First-principles data

Q: What does DFT (PBEsol) give for α-Sb<sub>2</sub>Te<sub>3</sub>?
A: The volume is 31.5 Å³/atom.
As measured, it has a volume of 31.24 Å³/atom (diffraction).

Task: estimate the BLYP result for zircon-type LuPO<sub>4</sub>.
Answer: volume 12.1 Å³/atom
In the lab, it shows a volume of 11.40 Å³/atom (diffraction).

Q: What does PBEsol, at 300 K with vibrations, on the crystal relaxed again in that give for CeB<sub>6</sub> (Pm-3m)?
A: The volume is 9.9 Å³/atom.
As measured, it has a volume of 10.11 Å³/atom (100 K, diffraction).

Task: estimate the r2SCAN+rVV10 result for Heusler Co<sub>2</sub>VGa.
Answer: volume 11.6 Å³/atom
Measurements on it find a volume of 12.08 Å³/atom (diffraction).

Q: What does r2SCAN+D4 give for Cs<sub>2</sub>SnI<sub>6</sub> double perovskite?
A: The volume is 44.8 Å³/atom.
In experiments on it, the volume is 43.67 Å³/atom (293 K, diffraction).

Task: estimate the r2SCAN0 result for SbSBr (Pnma).
Answer: volume 28.1 Å³/atom
Experiment gives it a volume of 26.75 Å³/atom (diffraction).

Q: What does B3LYP give for rock-salt CaTe?
A: The volume is 33.8 Å³/atom.
As measured, CaTe (Fm-3m) has a volume of 31.93 Å³/atom (diffraction).

Q: What does r2SCAN+D3 give for MgNb2O6 (Pbcn)?
A: The volume is 11.2 Å³/atom.
As measured, MgNb2O6 (Pbcn) has a volume of 11.31 Å³/atom (diffraction).

Q: What does revPBE+D3 give for YMnO<sub>3</sub> (P6<sub>3</sub>cm)?
A: The volume is 12.4 Å³/atom.
As measured, it has a volume of 12.49 Å³/atom (diffraction).

Task: estimate the HSE06+D3 result for CeCu₂Si₂ (No. 139).
Answer: volume 15.8 Å³/atom
Experimentally, it has a volume of 16.59 Å³/atom (198 K, diffraction).

Task: estimate the rVV10 result for TlPbI3 (Cmcm).
Answer: volume 42.0 Å³/atom
In experiments on it, the volume is 40.81 Å³/atom (diffraction).

Task: estimate the HSEsol result for InSb.
Answer: volume 33.9 Å³/atom
Experiment gives it a volume of 33.85 Å³/atom (diffraction).

Q: What does SCAN give for SnF4 (I4/mmm)?
A: The volume is 12.9 Å³/atom.
When it is measured, the volume is 13.01 Å³/atom (diffraction).

Task: estimate the r2SCAN+D3 result for α-CsCl.
Answer: volume 34.6 Å³/atom
Experimentally, it has a volume of 34.84 Å³/atom (diffraction).

Q: What does revPBE+D3 give for CrB-type ScSi?
A: The volume is 17.1 Å³/atom.

Q: What does r2SCAN meta-GGA give for alpha-BeO?
A: The volume is 6.8 Å³/atom.
Experiment gives it a volume of 6.90 Å³/atom (diffraction).

Task: estimate the r2SCAN+D4 result for Heusler Co<sub>2</sub>FeGe (Fm-3m).
Answer: volume 11.5 Å³/atom

Q: What does MS2 give for Cs<sub>2</sub>ZnGe<sub>3</sub>Se<sub>8</sub> (P2<sub>1</sub>2<sub>1</sub>2<sub>1</sub>)?
A: The volume is 32.0 Å³/atom.
Measurements on it find a volume of 30.14 Å³/atom (293 K, diffraction).

Task: estimate the DFT (PBE) result for K2CuGa3Se6 (C2/c).
Answer: volume 27.4 Å³/atom
In experiments on K2CuGa3Se6 (C2/c), the volume is 26.18 Å³/atom (293 K, diffraction).

Q: What does PBE+D3 give for K<sub>2</sub>FeGe<sub>3</sub>Se<sub>8</sub> (P2<sub>1</sub>) (remark: D3 may have made this false)?
A: The volume is 27.6 Å³/atom.
When it is measured, the volume is 28.22 Å³/atom (153 K, diffraction).

Q: What does r2SCAN+rVV10 give for PrScO<sub>3</sub> (Pnma)?
A: The volume is 13.0 Å³/atom.
When it is measured, the volume is 13.01 Å³/atom (298 K, diffraction).

Task: estimate the r2SCAN meta-GGA result for L21 Co<sub>2</sub>MnSi.
Answer: volume 10.9 Å³/atom
In the lab, Co2MnSi (Fm-3m) shows a volume of 11.09 Å³/atom (diffraction).

Q: What does BEEF-vdW give for NaI (Fm-3m)?
A: The volume is 34.9 Å³/atom.
As measured, it has a volume of 33.90 Å³/atom (diffraction).

Task: estimate the rVV10 result for bcc Li.
Answer: volume 19.8 Å³/atom
When it is measured, the volume is 21.61 Å³/atom (293 K, diffraction).

Q: What does MACE-MPA-0 (a learned potential that was trained on PBE), at its own relaxed structure and not DFT's give for rock-salt ThC (Fm-3m)?
A: The volume is 19.1 Å³/atom.

Task: estimate the r2SCANh result for Ba<sub>4</sub>Ru<sub>3</sub>O<sub>10</sub> (Cmce).
Answer: volume 14.7 Å³/atom

Task: estimate the r2SCAN+rVV10 result for C14 LaOs<sub>2</sub>.
Answer: volume 19.0 Å³/atom
When LaOs2 (Fd-3m) is measured, the volume is 19.29 Å³/atom (diffraction).

Task: estimate the vdW-DF-cx result for PbBi<sub>2</sub>S<sub>4</sub> (Pnma).
Answer: volume 24.5 Å³/atom
Measurements on it find a volume of 25.03 Å³/atom (diffraction).

Q: What does vdW-DF2 give for Rh2O3 (R-3c)?
A: The volume is 11.7 Å³/atom.

Task: estimate the DFT (PBEsol) result for hexagonal TaB<sub>2</sub>.
Answer: volume 9.0 Å³/atom
Experimentally, TaB2 (P6/mmm) has a volume of 8.98 Å³/atom (diffraction).

Q: What does HSEsol give for cubic NaClO<sub>3</sub>?
A: The volume is 13.9 Å³/atom.
When NaClO3 (P213) is measured, the volume is 14.18 Å³/atom (diffraction).

Q: What does HSE06+D3 give for Ca(OH)2 (P-3m1)?
A: The volume is 10.4 Å³/atom.
Experiment gives Ca(OH)2 (P-3m1) a volume of 10.96 Å³/atom (diffraction).